First-principles data

BaAuO<sub>2</sub> [No. 12] by hybrid DFT (HSE06) -> calculated bandgap 2.74 eV
NaY(SeO<sub>3</sub>)<sub>2</sub> [No. 33] by hybrid DFT (HSE06) -> calculated bandgap 5.67 eV
monoclinic GaAlO3 [C2/m] by r2SCANh -> calculated bandgap 5.01 eV; vs measured: GaAlO3 (alloy, R-3c): band gap 6.45 eV (film, XPS energy-loss onset)
AuSbF6 [R-3] by hybrid DFT (HSE06) -> calculated bandgap 2.42 eV
SrCa<sub>4</sub>O<sub>5</sub> [No. 12] by hybrid DFT (HSE06) -> calculated bandgap 5.16 eV
K2HgSe2 [I4/mmm] by hybrid DFT (HSE06) -> calculated bandgap 2.49 eV
Na<sub>2</sub>AgP [No. 63] by hybrid DFT (HSE06) -> calculated bandgap 1.27 eV